Crystal	Symmetry	System	Theory	Remark	Highest zone-center phonon [cm-1]	experiment
TiTa2C3	Immm	on the lattice of HfTa2C3	HSE06 hybrid DFT	without LO-TO splitting	633	-
Sr2Fe2OS2F2	I4/mmm	-	MACE-MPA-0 (machine-learned potential)	without LO-TO splitting	383	-
SrAgO2	P4/mmm	-	r2SCAN meta-GGA	without LO-TO splitting	560	-
CaSnSSe	Pmm2	-	GGA-PBEsol	without LO-TO splitting	202	-
3R-tungsten(IV) sulfide	R3m	-	rVV10	without LO-TO splitting	412	WS2 (P63/mmc): highest zone-centre phonon 438.3 cm⁻¹ (powder, 300 K, infrared reflectance)
8H-ZnS	P63mc	-0.8% biaxial strain in the (11-20) plane	GGA-PBEsol	without LO-TO splitting	343	unstrained ZnS (F-43m): highest zone-centre phonon 277.5 cm⁻¹ (16 K, Raman scattering)
CrB-type yttrium monosilicide	Cmcm	-	GGA-PBEsol	without LO-TO splitting	350	-
Nb3Ru	Fm-3m	-	PET-OMAD-S (machine-learned potential)	without LO-TO splitting	225	-
ordered PtCd0.5Zn0.5	Pmmm	-	DFT-LDA	without LO-TO splitting	209	-
GeVTe3	R-3	-	r2SCAN+rVV10	without LO-TO splitting	289	-
cubic perovskite strontium ferrate(IV)	-	+4.5% uniaxial strain along [001]	vdW-DF	without LO-TO splitting	509	unstrained SrFeO3 (cubic perovskite, Pm-3m): highest zone-centre phonon 559 cm⁻¹ (300 K, far-infrared ellipsometry)
γ′-TiCo3	-	+1.5% biaxial strain in the (001) plane, other dimensions held	MEAM (force field)	without LO-TO splitting	266	-
Ti2Ir2BiSb	P-4m2	-	DFT-LDA	without LO-TO splitting	272	-
V2Ir3Ga	P4/mmm	-	vdW-DF2	without LO-TO splitting	282	-
Au3TaTe4	P-43m	-	GGA-PBEsol	without LO-TO splitting	191	-
V4CrFe	P4/mmm	-	HSE06 hybrid DFT	without LO-TO splitting	374	-